First-principles data

At the DFT-HSE06 level, TiC (P63/mmc, #194) (at 4 GPa) shows a calculated band gap of 0.00 eV.
According to PET-OMat-S (machine-learned potential), MnPd3Ni4 (I4/mmm, #139) (remark: without LO-TO splitting) has a highest zone-center phonon of 251 cm⁻¹.
At the HSE12s level, ZnCd3Ta2Pd18 (I4mm, #107) shows a density of states within about 0.4 eV of the Fermi level of 0.399 states/eV per atom.
According to DFT-PBEsol, Sb (Im-3m, #229) (at 2 GPa) has a density of states within about 0.2 eV of the Fermi level of 0.588 states/eV per atom and a mean Fermi velocity of 14.90 10⁵ m/s.
According to PBEsol+DMFT, Cu6SnO8 (Fm-3m, #225) (at 1.5 GPa) has a largest lasting moment of a d shell in the paramagnet of 0.810 μB and a largest instantaneous moment of a d shell of 0.926 μB.
According to DFT-PBEsol, Ag2InGaTe4 (I-42m, #121) has a formation energy of -0.21 eV per atom.
According to RPA@r2SCAN, Hf2Nb2C3 (C2/m, #12) has a formation energy of -0.83 eV per atom.
At the DFT-r2SCAN level, Zr3Fe8Zn (R3m, #160) (spins ferromagnetic) shows a density of states within about 0.4 eV of the Fermi level of 0.625 states/eV per atom, a spin polarisation near the Fermi level of -17.64 % and a largest spin moment on one atom of 2.261 μB.
According to HSE06+BSE, CdNb2O6 (C2/m, #12) has a binding energy of the lowest direct exciton of 0.502 eV, a reflectance at 589 nm of 14.77 % and a refractive index at 589 nm of 2.248.
According to DFT-PBEsol, Mo7Pt (P4/mmm, #123) has a reflectance at 589 nm of 64.09 %, a refractive index at 589 nm of 3.605, an extinction coefficient at 589 nm of 4.354, a refractive index at 193 nm of 0.944 and an extinction coefficient at 193 nm of 3.043.
According to HSEsol, Fe3CoMn2 (C2/m, #12) (+1.6% biaxial strain in the (001) plane, other dimensions held) has a density of states within about 0.2 eV of the Fermi level of 0.390 states/eV per atom, a spin polarisation near the Fermi level of -46.77 % and a largest spin moment on one atom of 3.579 μB.
According to DFT-r2SCAN, La2Co17 (R-3m, #166) has a magnetic moment of 1.43 μB per atom.
At the DFT-HSE06 level, MgCdC2N4 (R-3m, #166) (on the lattice of MgZnC2N4) shows a calculated band gap of 4.28 eV.
At the DFT-HSE06 level, BaCaN4 (C2, #5) shows a density of states within about 0.2 eV of the Fermi level of 0.325 states/eV per atom.
According to DFT-HSE06, Mo2Ru7Co3 (Pm, #6) (remark: doubtful: it includes the strain energy of another functional's geometry) has a formation energy of 0.09 eV per atom.
According to PET-OMat-S (machine-learned potential), Zr5Cu2Al (I4/mmm) (remark: without LO-TO splitting) has a highest zone-center phonon of 247 cm⁻¹.
According to DFT-r2SCAN, BaCaBiBr (R-3m, #166) (on the lattice of BaCaSbBr) has an elastic constant C13 of 22.89 GPa, an elastic constant C33 of 42.16 GPa, an elastic constant C44 of 19.81 GPa, a Poisson's ratio (Hill average) of 0.309, a longitudinal speed of sound in a polycrystal of 3.175 km/s and a transverse speed of sound in a polycrystal of 1.671 km/s.
According to DFT-PBEsol, SiC (P3m1, #156) has a volume of 10.7 Å³ per atom. Experiment gives SiC (24-layer polytype, R3m) a volume of 10.37 Å³/atom (diffraction).
According to DFT-HSE06, Zr6GaP2 (P-62m, #189) (+3% biaxial strain in the (0001) plane) has a density of states within about 0.2 eV of the Fermi level of 0.243 states/eV per atom, an energy relative to the unstrained cell of 27.04 meV/atom and a mean in-plane stress, positive in tension of 7.263 GPa.
At the DFT-HSE06 level, Ga3AlN3P (R3m) (-1% biaxial strain in the (0001) plane) shows a calculated smallest direct gap of 0.878 eV, an energy relative to the unstrained cell of 3.142 meV/atom and a mean in-plane stress, positive in tension of -3.760 GPa.
According to PET-OMAD-S (machine-learned potential), Cu7Cd (Fm-3m) (on the lattice of Cu7In) has a longitudinal speed of sound in a polycrystal of 4.540 km/s, a transverse speed of sound in a polycrystal of 2.218 km/s and an elastic Debye temperature of 319.1 K.
According to rev-vdW-DF2, Sn5S7 (P-3m1, #164) has a density of states within about 0.4 eV of the Fermi level of 0.422 states/eV per atom.
According to DFT-HSE06, Mg2V2O7 (P-1) (+3% biaxial strain in the (001) plane) has a calculated smallest direct gap of 4.435 eV, a hole mass (harmonic mean over directions) of 2.341 m_e, an energy relative to the unstrained cell of 8.774 meV/atom and a mean in-plane stress, positive in tension of 3.715 GPa.
At the rSCAN level, CrRu (Pm-3m, #221) shows a density of states within about 0.2 eV of the Fermi level of 1.362 states/eV per atom, a mean Fermi velocity of 2.723 10⁵ m/s, a spin polarisation near the Fermi level of 87.41 % and a largest spin moment on one atom of 2.429 μB.